Task: estimate the HSE result for the (11-20) surface of Nb2BAs (P63/mmc) (8.4 Å film).
Answer: work function φ 4.13 eV

Task: estimate the r2SCAN+D3(BJ) result for a nanosheet of Mo₃Re₂S₇Te₃ (Cm, no. 8) (2-layer slab) (remark: doubtful).
Answer: work function φ 5.26 eV

Q: What does r²SCAN give for Pb₃Se₂S (Cmcm, no. 63)?
A: The heat of formation is -0.62 eV atom⁻¹.

Task: estimate the DFT-LDA result for the (001) face of α-Al (8.0 Å thick layer).
Answer: electronic DOS in a window of about ±0.2 eV centered on the Fermi energy 0.425 states/eV per atom

Task: estimate the HSE result for a (110)-oriented film of TiPt intermetallic (~8 Å thick, outermost Pt replaced by Ni).
Answer: work function φ 3.98 eV

Task: estimate the PBEsol+DMFT result for Hf substituting for Ti in TiCo₂Al₂ intermetallic (I4/mmm, no. 139) (1-in-5 replacement).
Answer: maximum long-time d-shell magnetic moment in the paramagnetic phase 0.587 Bohr magnetons and max. instantaneous d moment 1.655 Bohr magnetons

Task: estimate the HSE03 result for neutral antisite Sc on the Al sublattice in Sc₂Pt₃Al intermetallic (R-3m, no. 166) (24-atom supercell).
Answer: electronic DOS in a window of about ±0.4 eV centered on the Fermi energy 0.440 states/eV per atom

Q: What does HSE give for the (010) face of NaLiZnSe₂ (sodium lithium zinc selenide) (C2/m, no. 12) (8.1 Å thick layer)?
A: The E_vac − E_VBM is 5.45 eV.

Q: What does HISS give for Hf₂SSe₃ (Pmn2₁, no. 31)?
A: The theoretical lowest direct bandgap is 1.677 eV and the hole effective mass (harmonic mean over directions) is 0.304 m_e.
In experiments on Hf2SSe3 (alloy, P-3m1), the band gap is 1.35 eV (300 K, optical absorption edge).

Task: estimate the GGA-PBEsol result for Cs3InBr4 (I4/mmm).
Answer: bulk modulus B0 14 GPa

Task: estimate the r2SCAN+rVV10 result for the (100) face of Nb₄CrN₅ (niobium chromium nitride) (I4/m, no. 87) (10.3 Å thick layer) (remark: doubtful: it includes the strain energy of another functional's geometry).
Answer: specific surface energy 1.99 J/m2

Q: What does r²SCAN give for CuZn₂BSe₄ (C2, no. 5)?
A: The average volume per atom is 19.7 A^3/atom.

Q: What does optB88-vdW give for a sheet of ZrV2Te6 (C2/m) (2 layers)?
A: The work function φ is 5.10 eV.

Task: estimate the r²SCAN result for the (100) face of Y₂Au₂Pb intermetallic (P4₂/mnm, no. 136) (7.9 Å thick layer).
Answer: electronic DOS in a window of about ±0.4 eV centered on the Fermi energy 0.592 states/eV per atom

Task: estimate the WC result for a (110)-oriented film of SrTl intermetallic (~8 Å thick, outermost Sr replaced by Mg) (remark: doubtful).
Answer: electronic DOS in a window of about ±0.2 eV centered on the Fermi energy 0.711 states/eV per atom

Task: estimate the HSE result for Ca4PdAu2Ag (R-3m).
Answer: electronic DOS in a window of about ±0.4 eV centered on the Fermi energy 0.460 states/eV per atom

Task: estimate the r²SCAN result for the (100) face of USi₂ (uranium silicide) (I4₁/amd, no. 141) (5.8 Å thick layer).
Answer: mean nearest-neighbor separation 2.481 Å, film thickness measured between the outermost atomic centers 4.198 Å and minimum interatomic distance 2.306 Å

Task: estimate the GGA-PBEsol result for neutral antisite Zn on the Sb sublattice (5-fold site) in Ti₂ZnSb₃ (titanium zinc antimonide) (P-4m2, no. 115) (24-atom supercell).
Answer: electronic DOS in a window of about ±0.4 eV centered on the Fermi energy 0.707 states/eV per atom

Q: What does TM give for the (10-10) face of TaRh₃ intermetallic (P6₃/mmc, no. 194) (9.5 Å thick layer) (remark: doubtful: it includes the strain energy of another functional's geometry)?
A: The specific surface energy is 3.18 J/m2.

Q: What does DFT-LDA give for a neutral As-site vacancy (site 4 of 6) in InAl₂As₃ (indium aluminum arsenide) (P1, no. 1) (24-atom supercell, referenced to the pure elements) (remark: doubtful: it includes the strain energy of another functional's geometry)?
A: The formation enthalpy is 2.75 eV.

Task: estimate the r²SCAN result for Cd substituting for Mn in theta-MnN (1-in-16 replacement).
Answer: lattice parameter a 2.999 Å, cell parameter along the c axis 4.203 Å, average nearest-neighbor distance at the 6-coordinate dopant site 2.267 Å and volume change per atom 2.734 %

Q: What does HSE give for the (001) face of PtCuAl₄ intermetallic (C2/m, no. 12) (14.1 Å thick layer)?
A: The electronic DOS in a window of about ±0.2 eV centered on the Fermi energy is 0.316 states/eV per atom.

Q: What does r²SCAN give for CaMgSb (I4/mmm)?
A: The electronic DOS in a window of about ±0.2 eV centered on the Fermi energy is 0.209 states/eV per atom.

Task: estimate the LAK result for Zr3Ti3Sn2Pb (P-62m).
Answer: electronic DOS in a window of about ±0.4 eV centered on the Fermi energy 0.633 states/eV per atom

Task: estimate the PBEsol+DMFT result for HfMnIrRh intermetallic (F-43m, no. 216).
Answer: maximum long-time d-shell magnetic moment in the paramagnetic phase 3.974 Bohr magnetons and max. instantaneous d moment 4.071 Bohr magnetons

Q: What does BLYP give for Zr₄CoP (zirconium cobalt phosphide) (P4/mcc, no. 124)?
A: The electronic DOS in a window of about ±0.4 eV centered on the Fermi energy is 1.002 states/eV per atom.

Q: What does r²SCAN give for the (11-20) surface of TiCrC (R3m) (7.4 Å film)?
A: The specific surface energy is 2.97 J/m2.

Q: What does vdW-DF-cx give for N substituting for Se (site 2 of 2) in Cd₃SSe₂ (P31m, no. 157) (dopant: N, 25%)?
A: The theoretical largest spacing between adjacent energy levels near the Fermi level is 0.391 eV and the theoretical energy gap between occupied and unoccupied states is 0.000 eV.

Task: estimate the r²SCAN result for AgInSn intermetallic (P2/m, no. 10) (remark: doubtful).
Answer: electronic DOS in a window of about ±0.2 eV centered on the Fermi energy 0.393 states/eV per atom

Task: estimate the r2SCAN+SOC result for the (110) face of RuCuAl₂ intermetallic (Fm-3m, no. 225) (8.4 Å thick layer).
Answer: electronic DOS in a window of about ±0.2 eV centered on the Fermi energy 0.395 states/eV per atom

Q: What does r²SCAN give for vanadium substituting for Cr (site 1 of 2) in AgBiCr₂O₈ (silver bismuth chromium oxide) (I-4, no. 82) (1-in-8 replacement)?
A: The total magnetization of the cell is 1 Bohr magnetons and the maximum spin magnetic moment on a single atom is 0.163 Bohr magnetons.

Task: estimate the GGA-PBEsol result for Pd substituting for Cu (6-fold site) in ScCu5 (P6/mmm) (10% Pd).
Answer: electronic DOS in a window of about ±0.4 eV centered on the Fermi energy 0.529 states/eV per atom